First-principles data

DFT-PBEsol run on ZrCo2Zn (Fm-3m), neutral Co-on-Zr antisite (Co_Zr), 32 atoms per supercell finished: density of states within about 0.4 eV of the Fermi level = 0.689 states/eV per atom, spin polarisation near the Fermi level = -13.12 %, largest spin moment on one atom = 1.766 μB
r2SCAN+D3(BJ) run on CaWO4 (I41/a), Mg substituting for W, 1 in 8 (remark: doubtful) finished: computed widest gap near the Fermi level = 2.467 eV
DFT-PBEsol run on Mg2NiAu4 (I4/mmm), neutral Ni vacancy (V_Ni), supercell size: 28 atoms, reference: pure elements finished: defect formation energy = 1.09 eV
r2SCAN+D3(BJ) run on KNaTeBr6 (P312), neutral Na self-interstitial (Na_i), 27 atoms per supercell finished: net spin moment of the cell = 1 μB, largest spin moment on one atom = 0.148 μB
TPSS run on Mg2Rh (I4/mmm), neutral Mg vacancy (V_Mg), magnesium-rich, 27 atoms/cell (remark: doubtful: it includes the strain energy of another functional's geometry) finished: defect formation energy = 2.34 eV
DFT-r2SCAN run on L12 TaCo3 finished: volume = 11.7 Å³/atom; vs experimental value: volume = 12.36 Å³/atom (diffraction)
TASK run on IrBiTe (P2_13), (001) face, film thickness 6.5 Å finished: ionization energy = 4.56 eV
DFT-HSE06 run on tetragonal YNbO4 (I41/a) finished: lattice constant a = 5.187 Å, lattice constant c = 10.98 Å, density = 5.526 g/cm³, mean distance to the nearest neighbour = 1.941 Å, shortest distance between two atoms = 1.861 Å; vs experimental value: a = 5.16, c = 10.91 Å (scheelite), density = 5.7 g/cm³ (fergusonite, tetragonal, natural mineral)
DD-PBE0 run on hafnium germanate (C2/c), In substitutional on Hf (In_Hf), sublattice concentration 1/4 (remark: doubtful: a hybrid seldom loses a moment, so this one has probably kept a false state from its start) finished: computed widest gap near the Fermi level = 5.218 eV, computed gap between filled and empty levels = 0.000 eV, net spin moment of the cell = 0.000 μB, largest spin moment on one atom = 0.000 μB
DFT-HSE06 run on Ti2Pd2Ag (P4/mbm), (100) face, film thickness 14.8 Å finished: work function = 3.94 eV
DFT-HSE06 run on La2Cu2O5 (Pbam), (010) face, film thickness 10.4 Å finished: computed band gap = 0.00 eV
DFT-HSE06 run on Zr2MnIr2CuAl2 (P-4m2), Pt substituting for Ir (site 1 of 2), 1 in 8 finished: density of states within about 0.4 eV of the Fermi level = 0.254 states/eV per atom
DFT-r2SCAN run on Mn2Co5 (C2/m) finished: net moment = 2.26 μB/atom
vdW-DF-cx run on SiSSe (P2_1/c), isolated sheet, 3L finished: ionization energy = 6.25 eV
DFT (LDA) run on Ti5SiCN3 (Imm2) (remark: doubtful: it includes the strain energy of another functional's geometry) finished: energy of formation = -1.36 eV/atom
r2SCAN+SOC run on Au2Bi3 (P63/mmc), (0001) surface, 13.3 Å film finished: work function = 4.16 eV